formula & symmetry & system & method & theoretical electronic band gap [eV] & measured \\
\hline
strontium lead fluoride (Sr3PbF8) & No. 221 & - & HSE06@PBE & 6.63 & - \\
boron nitride & No. 187 & (0001) biaxial strain, ε = -1.5% & optB88-vdW & 4.44 & unstrained BN (P-6m2): optical gap = 6.04 eV (deep-UV cryogenic micro-photoluminescence of the exciton) \\
GaBAs2 & R3m & - & GLLB-SC & 0.60 & - \\
hafnium zirconium nitride (HfZr3N4) & No. 123 & - & WC & 0.00 & - \\
B1 lithium chloride & - & (110) biaxial strain, ε = +1.5% & HSE06@PBE & 7.56 & unstrained LiCl (Fm-3m): optical gap = 8.6 eV (lowest absorption peak) \\
gallium aluminum arsenide (Ga3AlAs4) & No. 121 & - & GLLB-SC & 1.53 & Ga0.75Al0.25As (alloy, F-43m): band gap = 1.81 eV (film, 300 K, direct, reflectivity) \\
zinc-blende InP & F-43m & -1.5% biaxial strain in the (001) plane & GGA-PBEsol & 0.58 & unstrained InP (cubic (-43m), F-43m): band gap = 1.35 eV \\
zinc-blende boron phosphide & No. 216 & - & GW (G₀W₀@PBE) & 1.87 & band gap = 2.1 eV \\
diamond (carbon) & - & +2% (001) biaxial strain, out-of-plane dimension fixed & GGA-PBE & 3.89 & unstrained C (diamond, Fd-3m): band gap = 5.4 eV (298 K) \\
yttrium aluminum nitride (YAlN2) & No. 156 & - & GW (G₀W₀@PBE) & 2.69 & - \\
Al2AsP & No. 115 & 1/1 superlattice & GW (G₀W₀@PBE) & 1.94 & - \\
zinc-blende GaAs & F-43m & +0.75% shear strain between [110] and [001] & HSEsol & 1.16 & unstrained GaAs (cubic, F-43m): band gap = 1.4 eV (298 K) \\
NaTl-type LiGa & - & - & r²SCAN & 0.00 & - \\
copper scandium oxide & No. 166 & at the lattice parameters of NaScO2 & vdW-DF-C09 & 0.62 & unstrained CuScO2 (3-layer polytype, R-3m): optical gap = 3.88 eV (powder, UV-vis absorption spectra) \\
CuAl2 & P4/mmm & - & WC & 0.00 & CuAl2 (CuAl2 type, I4/mcm): band gap = 0 eV (a metal, no gap) \\
BeZnSeTe & No. 160 & - & LDA & 1.45 & - \\
indium aluminum nitride (InAlN2) & No. 156 & (10-10) biaxial strain, ε = -2.4% & HSE06@PBE & 2.14 & Al0.5In0.5N (alloy, wurtzite, P63mc): optical gap = 2.56 eV (film, sputtered on sapphire, degenerate n-type 10^20-10^21 cm-3, Burstein-Moss shifted) \\
B19 TiPt & Pmma & - & GGA-PBEsol & 0.00 & - \\
3C-silicon carbide & No. 216 & - & GW (G₀W₀@PBE) & 2.22 & band gap = 2.3 eV (β (cubic, 3C)) \\
half-Heusler ScNiSb & F-43m & at 2.5 GPa & r²SCAN & 0.38 & ScNiSb (F-43m) at ambient pressure: band gap = 0.38 eV (Arrhenius fit of resistivity) \\
cubic zinc sulfide & - & (001) biaxial strain, ε = +3% & GW (G₀W₀@PBE) & 3.12 & ZnS (sphalerite, F-43m): band gap = 3.8 eV (p-type) \\
AlIn3 & Pm-3m & - & r²SCAN & 0.00 & - \\
zinc selenide & - & (001) biaxial strain, ε = -1% & GGA-PBE & 1.14 & ZnSe (F-43m): band gap = 2.7 eV (p-type) \\
Si2GeSn & No. 42 & -1.5% strain applied along the [010] axis & optB86b-vdW & 0.00 & - \\